Computed values

| Crystal | Symmetry | System | Method | Remark | Result | measured |
|---|---|---|---|---|---|---|
| Ti3Nb3Al2C4 | P-3m1 | -3% biaxial strain in the (10-10) plane | RPBE | - | DOS near EF (about ±0.4 eV) 0.314 states/eV per atom | - |
| o-HfO2 | No. 29 | under uniaxial strain of +2% in the [100] direction | GGA-PBE | - | longest center-to-vertex distance in the Hf coordination polyhedron 2.334 Å; mean ε_trans -0.376 % | - |
| HfZrTi2O8 | No. 6 | - | GGA-PBE | - | enthalpy of formation -3.2 eV atom⁻¹ | - |
| HfPtSe4 | No. 12 | ε_biax = +2.4% in the (100) plane | LDA | doubtful | DOS near EF (about ±0.2 eV) 0.166 states/eV per atom | - |
| Ir2Co3 | No. 71 | - | r²SCAN | - | net magnetic moment μ 1.2 μB/atom | - |
| GeSbSe | No. 52 | ε_biax = -0.75% in the (001) plane | PBE+D3(BJ) | - | elastic strain energy 0.695 meV/atom; avg. in-plane stress (+ = tension) -0.501 GPa | - |
| CdTe | - | under uniaxial strain of -0.5% in the [111] direction | PET-OMAD-S+D3(BJ) (machine-learned potential) | without LO-TO splitting | highest-frequency Γ mode without LO–TO splitting 155 cm⁻¹ | unstrained CdTe (F-43m): highest zone-centre phonon = 141 cm⁻¹ (Raman scattering) |
| ScGaS3 | No. 156 | at 0.5 GPa | PBE+D3(BJ) | - | static relative permittivity 12 | - |
| ordered NiSi0.25Ge0.75 | No. 146 | - | GGA-PBE | - | density 7.769 g/cm³; mean NN distance 2.410 Å; lattice constant a 6.668 Å; c 8.007 Å; average nearest-neighbor distance at the 13-coordinate Ni site 2.681 Å | - |
| Sr2ZrSnO6 | I4/m | -1% biaxial strain in the (110) plane | GGA-PBE | - | cell volume per atom 14 Å3/atom | - |
| AlB2N3 | No. 194 | at 1.5 GPa | PBEsol+D3(BJ) | - | CBM effective mass 0.58 mₑ | - |
| InSe | - | free-standing 2D crystal, uniaxial Δa/a0 = +1%, with a the shortest lattice vector | GGA-PBEsol | - | ionisation energy 5.4 eV | - |
| MoVSi2 | No. 65 | - | LDA (VWN) | - | calculated band-gap energy 0.0 eV | - |
| LiMg | P-6m2 | -0.75% biaxial strain in the (10-10) plane | CHGNet 0.3.0 (machine-learned potential) | - | cell volume per atom 21 Å3/atom | - |
| ordered WS1.5Se0.5 | No. 10 | - | r2SCAN+D3(BJ) | - | density 8.070 g/cm³; mean NN distance 2.423 Å; lattice constant a 5.538 Å; lattice constant b 3.201 Å; c 12.60 Å; conventional-cell β 90.48 degrees | - |
| TiNb2N3 | P4/mmm | - | LDA | - | DOS near EF (about ±0.4 eV) 0.462 states/eV per atom | - |
| GaAlPSb | No. 160 | - | GGA-PBE | - | harmonic mean of the directional hole effective masses 0.137 mₑ | - |
| BiSbSeTe2 | - | free-standing 2D crystal, +1.5% equibiaxial in-plane strain | GGA-PBEsol | - | lowest optical phonon frequency at Γ (imaginary shown as negative) 42.29 cm⁻¹ | - |
| BiInAsSb | No. 160 | - | GGA-PBE | - | cell volume per atom 29 Å3/atom | - |
| Al2PAs | R3m | +3% biaxial strain in the (0001) plane, other dimensions held | GFN1-xTB (tight binding) | - | elastic strain energy 18.45 meV/atom; avg. in-plane stress (+ = tension) 4.260 GPa | - |
| ordered Mg0.125Zn0.875O | No. 156 | ε_biax = -2% in the (0001) plane | rigid-ion Morse (force field) | - | elastic strain energy 5.732 meV/atom; avg. in-plane stress (+ = tension) -4.061 GPa | - |
| zincblende AlP | - | under +0.75% shear between [110] and [001] | PET-OMat-S (machine-learned potential) | - | elastic strain energy 0.269 meV/atom; shearing stress (τ) 0.503 GPa | - |
| HfSiO4 | No. 216 | - | HSE | doubtful: the step to a band edge, which was taken from another method's bands, may not hold here | calculated band-gap energy 7.2 eV | HfSiO4 (amorphous): band gap = 6.0 eV |
| Cu2CdPbSe4 | No. 99 | - | rev-vdW-DF2 | - | enthalpy of formation -0.1 eV atom⁻¹ | - |
| Na4Mn4PAs3 | No. 99 | - | PW91 | doubtful: it includes the strain energy of another functional's geometry | enthalpy of formation -0.4 eV atom⁻¹ | - |
| ZrHf2NbN4 | No. 65 | under uniaxial strain of -1.2% in the [010] direction | GGA-PBE | - | DOS near EF (about ±0.2 eV) 0.362 states/eV per atom; elastic strain energy 2.907 meV/atom; uniaxial stress (+ tensile, − compressive) -7.032 GPa | - |
| ordered VS1.5Se0.5 | No. 187 | - | PBE+D3(BJ) | - | net magnetic moment μ 0.3 μB/atom | - |
| VMo3Te2S6 | No. 6 | under uniaxial strain of +1.6% in the [100] direction | r²SCAN | - | DOS near EF (about ±0.4 eV) 0.352 states/eV per atom | - |
| Ba2TiPbO6 | No. 123 | - | AM05 | doubtful: it includes the strain energy of another functional's geometry | enthalpy of formation -2.4 eV atom⁻¹ | - |
| FePt3Ni2 | P2/m | -1.6% biaxial strain in the (001) plane | GGA-PBEsol | - | cell volume per atom 13 Å3/atom | - |
| Tl2InGaSe4 | I-42m | +3% uniaxial strain along [001] | HSE06@PBE | - | calculated band-gap energy 1.3 eV | - |
| CoAu2Cu | No. 12 | - | SevenNet-0 (machine-learned potential) | - | compression modulus 138 GPa | - |